| compound | symmetry | lab value | theory | theoretical energy band gap [eV] |
|---|---|---|---|---|
| TcPbI6 | C2/m | - | DFT-HSE06 | 1.57 |
| ZrPaLiS4 | Imma | - | DFT-r2SCAN | 0.00 |
| Pt3Rh2Fe3 | Immm | - | DFT-HSE06 | 0.00 |
| UPbNa2Te4 | P2/m | - | r²SCAN+rVV10 | 0.50 |
| MoK2F5 | C2/c | - | r²SCAN+U | 4.10 |
| MgBa4SbO8 | Cmmm | - | DFT-HSE06 | 0.00 |
| KC3O4N3 | C2/m | - | GW (G₀W₀@r²SCAN) | 2.55 |
| CuScOS | R-3m | - | DFT-r2SCAN | 1.38 |
| Sc3MnAl3Sn2 | P-62m | - | DFT-r2SCAN | 0.00 |
| KPtIO6 | P312 | - | DFT-HSE06 | 3.91 |
| Fe9P8O32 | P-1 | - | DFT-HSE06 | 1.55 |
| PuFeRbS3 | P2_1/m | - | DFT-HSE06 | 1.35 |
| CdSr2AsP | Cmc2_1 | - | r²SCAN+rVV10 | 1.08 |
| Hg3PuSe2Cl6 | C2/m | - | DFT-HSE06 | 2.09 |
| AcZnGeI | R-3m | - | DFT-HSE06 | 0.87 |
| Ga2ZnTe3S | P1 | - | DFT-HSE06 | 1.89 |
| IrCu2Na3O6 | C2/m | - | DFT-HSE06 | 0.41 |
| C6Br2F4 | P21/c | - | DFT-HSE06 | 4.32 |
| Ag5PO4Te | P4/nmm | - | DFT-HSE06 | 1.38 |
| TaRaKS4 | P2_1/m | - | DFT-HSE06 | 3.55 |
| Ti3MnLi4S8 | R-3m | - | DFT-HSE06 | 0.80 |
| Y2YbS4 | I-42d | - | DFT-r2SCAN | 0.37 |
| InLa2N3 | C2/c | - | DFT-r2SCAN | 2.05 |
| Ga5Au2Ba | C2/m | - | DFT-r2SCAN | 0.00 |
| C21H16NOP | P-1 | - | DFT-HSE06 | 3.37 |
| ScCsP2Se2S5 | C2 | - | DFT-HSE06 | 2.65 |
| MnS2 | P-3m1 | MnS2 (Pa-3): band gap = 2.0 eV (approximate value quoted from Zhou et al.) | DFT-HSE06 | 0.82 |
| scheelite-type PbWO4 | I41/a | optical gap = 4.2 eV (room-temperature reflectance maximum) | DFT-HSE06 | 4.43 |
| Ag2KSbSe4 | I-42m | - | r²SCAN+rVV10 | 0.09 |
| hafnium silicon selenide (HfSiSe) | P4/nmm | - | DFT-HSE06 | 0.00 |
| Tl3YP2O8 | P-3m1 | - | DFT-HSE06 | 4.59 |
| C10H10N4PtS4 | P-1 | - | DFT-HSE06 | 0.90 |